Simulation summary

| Formula | Symmetry | System | Method | Remark | Result | measured |
|---|---|---|---|---|---|---|
| RbFe2Br7 | C2 | - | r²SCAN+rVV10 | - | calculated band gap 1.77 eV | - |
| Bi2SiO5 | C2/c, no. 15 | - | HSE | - | calculated least direct gap 3.76 eV | - |
| ArTl2SiF6 | I4/mmm, no. 139 | - | r²SCAN | - | net moment 0.00 μB per atom | - |
| lithium lead oxide Li2PbO3 | C2/c, no. 15 | - | GGA-PBE | - | volume 11.2 Å³ per atom | - |
| RbTlFe2O4 | R-3 | transition: Néel | r²SCAN+U fit to orders, mean field | - | mean-field Néel temperature by the fit to orders 1285 K | - |
| lithium cobalt iron oxide LiCoFeO3 | C2/m, no. 12 | - | r²SCAN+U | - | largest atomic moment 3.97 μB | - |
| rubidium potassium chromium oxide RbKCrO4 | P3m1, no. 156 | - | r²SCAN | - | net moment 0.00 μB per atom | - |
| Cd | P-3m1, no. 164 | - | PBEsol, harmonic | - | lowest optical phonon at Γ (negative if imaginary) by PBEsol 21 cm⁻¹; highest phonon at Γ without the LO shift by PBEsol 94 cm⁻¹; lowest phonon among the waves that double the cell (negative if imaginary) by PBEsol 7 cm⁻¹; most imaginary phonon (negative, or 0 if there is none) by PBEsol 0 cm⁻¹; top of the phonon spectrum by PBEsol 149 cm⁻¹; mean phonon frequency by PBEsol 78 cm⁻¹ | - |
| GdOF | Pnma, no. 62 | - | r²SCAN | - | energy of formation -4.07 eV per atom | GdOF (R-3m): formation enthalpy = -1201 kJ/mol (powder, 298 K, oxide melt drop solution calorimetry) |
| KHS | R3m, no. 160 | - | GGA-PBE | - | energy of formation -0.78 eV per atom | KHS (R-3m): formation enthalpy = -63.31 kcal/mol, or -0.9151 eV/atom |
| strontium rhodium boride SrRh2B2 | Fddd, no. 70 | - | GGA-PBE | - | calculated band gap 0.00 eV | - |
| Gd2ZrPt2 intermetallic | R-3, no. 148 | - | r²SCAN | the magnetic order is undecided | largest atomic moment 7.14 μB; magnetisation 0.00 T; size of the spin polarisation at Fermi level 0.0 %; lead of parallel spins over the best other order 0.0 meV per magnetic atom | - |
| NaNbO2 | P63/mmc | ion: Na, by: vacancy | the learned potential PET-MAD (on structures that the potential relaxed and DFT didn't) | - | migration barrier for Na by vacancies, by a learned potential 0.92 eV | - |
| Ra2BaPoO6 | Fm-3m, no. 225 | - | r²SCAN | - | electronic permittivity by r2SCAN 4.10 | - |
| anti-Th3P4-type Gd4Sb3 | - | - | r²SCAN | - | largest atomic moment 7.38 μB; magnetisation 1.79 T; size of the spin polarisation at Fermi level 100 %; lead of parallel spins over the best other order 91 meV per magnetic atom | - |
| silver tin fluoride AgSnF6 | P-1, no. 2 | - | r²SCAN | - | density 4.86 g/cm³; energy above competing phases -33 meV/atom; cohesive energy 3.60 eV/atom | - |